Computed values

crystal & space group & case & functional & remark & theoretical widest gap in the density of states around E$_{F}$ [eV] & theoretical ε(lowest unoccupied) − ε(highest occupied) [eV] & observed \\
\hline
LiF & Fm-3m & H substituting for F, 1 in 27 & HSE06@PBE & - & 8.735 & 8.735 & undoped LiF (NaCl structure, Fm-3m): band gap 13.6 eV \\
AlGaO$_{3}$ & R32, No. 155 & cobalt incorporated on the gallium sublattice (Co$_\text{Ga}$), 25% Co doping & GGA-PBEsol & doubtful & 1.557 & 1.557 & AlGaO3 (alloy, R-3c): band gap 6.45 eV (film, XPS energy-loss onset) \\
ordered Ga$_{1.5}$Al$_{0.5}$O$_{3}$ & R3, No. 146 & - & r2SCAN+D3(BJ) & - & 4.285 & 4.285 & Ga1.5Al0.5O3 (alloy, monoclinic beta, C2/m): band gap 5.15 eV (film, XPS energy loss onset) \\
Al$_{3}$AsSb$_{2}$ & P$\bar{4}$m2, No. 115 & - & LAK & - & 1.361 & 1.361 & - \\
alpha-titanium nitride bromide & - & - & revPBE & - & 0.621 & 0.621 & - \\
SSe$_{3}$ & P3$_{1}$, No. 144 & - & PBE+D4 & - & 1.041 & 1.041 & - \\
Bi$_{2}$GeTe$_{4}$ & R3m, No. 160 & neutral tellurium vacancy defect (Vac$_\text{Te}$) (next to 3 Bi), supercell size: 28 atoms & HSE06@PBE & - & 0.513 & 0.513 & undoped Bi2GeTe4 (alloy, R-3m): band gap 0.18 eV (10 K, photon-energy-dependent ARPES) \\
AlMg$_{2}$NbO$_{6}$ & R3, No. 146 & copper incorporated on the magnesium sublattice (Cu$_\text{Mg}$) (site 2 of 2), 1 in every 8 substituted & GGA-PBE & - & 2.445 & 0.000 & - \\
alpha-Ga$_{4}$GeO$_{8}$ & - & neutral oxygen vacancy defect (Vac$_\text{O}$) (next to 1 Ga and 2 Ge), supercell size: 26 atoms & HSE06@PBE & - & 3.411 & 3.411 & - \\
parascandolaite (potassium magnesium fluoride) & - & - & r²SCAN & - & 7.877 & 7.877 & - \\
S$_{6}$Sn$_{2}$Ti & P$\bar{3}$m1, No. 164 & zirconium incorporated on the tin sublattice (Zr$_\text{Sn}$), 1 in every 8 substituted & HSE & - & 1.227 & 1.227 & - \\
calcite-type gallium borate & - & silicon incorporated on the boron sublattice (Si$_\text{B}$), 1 in every 8 substituted & r²SCAN & - & 4.436 & 0.000 & - \\